DFT results

[r2SCAN meta-GGA] tetragonal InGa₂N₃ (space group No. 119), -1.5% uniaxial strain along [001]: theoretical smallest direct gap = 1.067 eV
[GLLB-SC] cubic InP (space group No. 216), +1% biaxial strain in the (110) plane: theoretical smallest direct gap = 1.186 eV; vs experiment: unstrained InP (F-43m): band gap = 1.35 eV (300 K)
[HSE06 hybrid DFT] monoclinic LuAlNb₂O₈ (space group No. 8): theoretical smallest direct gap = 5.038 eV
[DD-r2SCANH] tetragonal Ba₃STe₂ (space group No. 139): theoretical smallest direct gap = 2.939 eV
[BEEF-vdW] orthorhombic BaSrIn₄S₄Se₄ (space group No. 21), at 4 GPa: theoretical smallest direct gap = 2.108 eV
[MGGAC] trigonal YAlN₂ (space group No. 156), -0.5% biaxial strain in the (10-10) plane: theoretical smallest direct gap = 3.234 eV
[TASK] orthorhombic HfSe₂ (space group No. 62): theoretical smallest direct gap = 0.920 eV; vs experiment: HfSe2 (1T, P-3m1): smallest direct gap = 2.02 eV (reflectivity)
[SCAN] trigonal IrSF (space group No. 156): theoretical smallest direct gap = 2.399 eV
[AM05] CsVOBrCl3 (space group P1), +2% biaxial strain in the (100) plane, other dimensions held: theoretical smallest direct gap = 0.940 eV
[r2SCAN meta-GGA] tetragonal CdZnS₂ (space group No. 115), +1.6% uniaxial strain along [001], other dimensions held: theoretical smallest direct gap = 1.852 eV
[ωB97X] tetragonal Na₂O (space group No. 136): theoretical smallest direct gap = 7.017 eV
[DD-RSH-CAM+SOC] rhombohedral InAl₄P₄As (space group No. 160): theoretical smallest direct gap = 2.825 eV